Computed values

r2SCAN run on ordered Cd0.5Zn0.5Te (space group Cm, No. 8) finished: atomic volume = 31.8 A^3/atom
LAK run on Pb2SeTe (space group P3m1) finished: calculated band-gap energy = 1.57 eV [observed: PbSe0.5Te0.5 (alloy, Fm-3m): band gap 0.3 eV (300 K, optical gap)]
PET-MAD-S 1.6 (machine-learned potential) run on SnSi5Ge6 (space group C2), -1% biaxial strain in the (010) plane finished: atomic volume = 22.2 A^3/atom
GLLB-SC run on Ge1 Si10 Sn1 (space group Cm, No. 8) finished: effective mass of electrons = 0.27 m_0
MACE-MPA-0 (machine-learned potential) run on SiO2 (silicon(IV) oxide) (space group P6222, No. 180) finished: relative energy E_rel (reference: P1 structure) = -27.11 meV per atom
PET-OMat-S (machine-learned potential) run on Mg3 Pb3 S2 Se4 (space group P4mm, No. 99) finished: E_f = -0.82 eV/atom
HSEsol run on HfZrSeS3O2, sheet, +2% biaxial strain in its plane finished: calculated band-gap energy = 2.51 eV
PBEsol+D3(BJ) run on ordered Hg0.5Zn0.5Se (space group R3m, No. 160) (remark: doubtful: so small a gap may close between the k-points) finished: calculated band-gap energy = 0.03 eV
LDA run on SbVS4 (space group P-6m2), spins alternating (0001) planes finished: magnetic moment per atom = 0.00 μ_B/atom
PBE run on hexagonal Mn5Si3 (space group P63/mcm) finished: E_f = -0.33 eV/atom [observed: formation enthalpy -48 kcal/mol (D88, 298 K)]
PBE run on C2 Si1 Ti1 (space group P3m1, No. 156), -3% uniaxial strain along [0001], other dimensions held finished: E_strained − E_unstrained = 11.92 meV per atom, uniaxial stress (+ tensile, − compressive) = -10.87 GPa
WC run on CoNi4Si10 (space group R-3m), -2.25% uniaxial strain along [0001], other dimensions held finished: electronic density of states near the Fermi level (within about 0.4 eV) = 0.216 states/eV per atom
PBEsol run on SnSiGe2 (space group Cm), Cm order with 44% unlike pairs finished: electronic density of states near the Fermi level (within about 0.4 eV) = 0.080 states/eV per atom
LAK run on Mg2 O4 V1 (space group Fd-3m, No. 227), no spin (remark: doubtful: it includes the strain energy of another functional's geometry) finished: energy difference E − EFM (reference initialized as FM) = 489.7 meV per V atom
PBE run on ordered Sn0.25Ge0.75C (space group Pm, No. 6) finished: atomic volume = 13.7 A^3/atom
PBE run on ordered In0.5Ga0.5S (space group I222, No. 23) finished: calculated band-gap energy = 0.27 eV
MACE-MPA-0 (machine-learned potential) run on rock-salt cadmium monosulfide (space group Fm-3m, No. 225), +4.5% biaxial strain in the (001) plane finished: minimum optical phonon frequency ω_min at the Γ point (imaginary modes negative) = -70.94 1/cm
r2SCAN run on luzonite-type Al0.25Ga0.75As (remark: without LO-TO splitting) finished: highest Γ-point phonon frequency = 360 1/cm
PBE+D3(BJ) run on S1 Te1 W1 (space group P-6m2, No. 187), on the lattice of ReSTe (remark: doubtful: the gap is so narrow that the bands may be crossed or inverted) finished: calculated band-gap energy = 0.02 eV
PBEsol run on TaNbO5 (space group Pm) finished: calculated band-gap energy = 1.67 eV
PET-MAD-S 1.6 (machine-learned potential) run on Au1 Pd1 Sn8 (space group C222, No. 21), -2.25% biaxial strain in the (001) plane finished: E_strained − E_unstrained = 7.307 meV per atom, average in-plane stress (σxx + σyy)/2 (tensile > 0) = -2.176 GPa
r2SCAN run on L12 Ni3Fe (space group Pm-3m) (remark: doubtful) finished: ⟨vF⟩ = 3.755 10⁵ m/s
SevenNet-l3i5 (machine-learned potential) run on F2 Hf1 Mo1 N2 (space group P-4m2, No. 115) finished: atomic volume = 12.2 A^3/atom
GLLB-SC run on NaTaO3 (sodium metatantalate) (space group Pnma, No. 62) finished: effective mass of electrons = 1.73 m_0